When SnSiO4 in Cmmm (+1% biaxial strain in the (010) plane, other dimensions held) is calculated with PBEsol, the softest optical mode frequency at q = 0 (negative if unstable) is 151.8 cm⁻¹.
When LaLiO6Ti2 in I-42m is calculated with r2SCAN (remark: doubtful), the directional harmonic mean hole mass ⟨1/m_h*⟩⁻¹ is 2.224 m_0.
When Al4NPAs2 in Cm is calculated with PBEsol, the S-wave velocity of the polycrystalline material is 3.484 km s⁻¹ and the θ_D from elastic constants is 437.6 K.
When Co2NiSi6 in P-3m1 is calculated with LDA, the atomic volume is 12.4 Å³/atom.
When KBBF (BBe2F2KO3) in R32 ((0001) biaxial strain, ε = -1.5%) is calculated with PBE, the conduction-band effective mass is 0.59 m_0.
We ran MACE-MPA-0 (machine-learned potential) on N3Nb2Ru in I4/mmm (remark: doubtful: it relaxed to a cell whose proportions differ from the given one's by over 8%) and found that its softest optical mode frequency at q = 0 (negative if unstable) is -171.2 cm⁻¹.
When a two-dimensional (2D) nanosheet of ordered BiAsSe0.5S1.5Te is calculated with PBE (remark: doubtful), the E_vac − E_CBM is 4.92 eV.
When O14P4PbV2 in P-1 is calculated with PBE+U, the unit cell dimension a is 4.898 Å, the unit-cell parameter b is 7.198 Å and the unit-cell edge length c is 8.098 Å. As measured, O14P4PbV2 (P-1) has a = 4.804, b = 7.113, c = 7.898 Å (single crystal, single-crystal X-ray diffraction, on the paper's own axes).
When Mo2ReS8W in Cm is calculated with r²SCAN+D3(BJ), the enthalpy of formation is -0.88 eV per atom.
When lead(II) titanate in Amm2 is calculated with r2SCAN (remark: doubtful), the average first-shell bond length around the Pb site is 2.435 Å.
We ran WC on HfZr2N3 in P2/m and found that its computed band gap is 0.00 eV.
When cobalt tetraphosphide in Immm is calculated with r²SCAN+rVV10 (remark: doubtful: it includes the strain energy of another functional's geometry), the enthalpy of formation is 0.14 eV per atom.
We ran PBE+D3(BJ) on Ga2S2Se in P-3m1 (1.5 GPa) and found that its atomic volume is 21.9 Å³/atom.
We ran PBEsol on TiRu in Pm-3m (on the lattice of HfRu) and found that its compression modulus is 110 GPa.
When C4Cr3Fe in Pmmm is calculated with PBEsol, the density of electronic states g(E) within roughly 0.2 eV on either side of the Fermi level is 0.799 states/eV per atom, the spin polarization near the Fermi level is 1.27 % and the largest local magnetic moment (spin contribution) is 1.603 μ_B.
When Ge2O8SnZr in Cmmm is calculated with PBEsol, the mass per unit volume is 6.093 g/cm³, the mean nearest-neighbour (NN) spacing is 1.934 Å, the unit cell dimension a is 6.510 Å, the unit-cell parameter b is 6.617 Å, the unit-cell edge length c is 6.115 Å and the mean distance between the zirconium site and the 6 closest atoms is 2.071 Å.